Ti₅In₄Ga in No. 123 | r²SCAN | lattice parameter a: 2.945 Å | c lattice constant: 21.05 Å | calculated density: 6.987 g/cm³ | mean NN distance: 2.893 Å | minimum distance from Ti to its nearest neighbors: 2.772 Å | longest Ti–X distance (X = first-shell neighbor): 3.036 Å
C₈H₆N₂O₂S₄ in No. 2, under 0.5 GPa | HSE06+D3 | lattice parameter a: 4.746 Å | lattice parameter b: 5.469 Å | c lattice constant: 10.62 Å | calculated density: 1.792 g/cm³ | mean NN distance: 1.292 Å | minimum distance from S to its nearest neighbors: 1.628 Å [experiment: C8H6N2O2S4 (P-1): a = 4.733, b = 5.627, c = 10.879 Å (single crystal, 298 K, single-crystal X-ray diffraction, on the paper's own axes)]
Al3In3P2N3Sb in Pmm2 | r²SCAN | lattice parameter a: 3.922 Å | lattice parameter b: 10.39 Å | c lattice constant: 5.400 Å | calculated density: 4.916 g/cm³ | mean NN distance: 2.149 Å | minimum distance from Sb to its nearest neighbors: 2.567 Å
PtAg₃ in No. 221, under 4 GPa | r²SCAN | lattice parameter a: 4.019 Å | calculated density: 13.27 g/cm³ | mean NN distance: 2.842 Å | minimum distance from Pt to its nearest neighbors: 2.842 Å | longest Pt–X distance (X = first-shell neighbor): 2.842 Å | change in cell volume: -2.663 %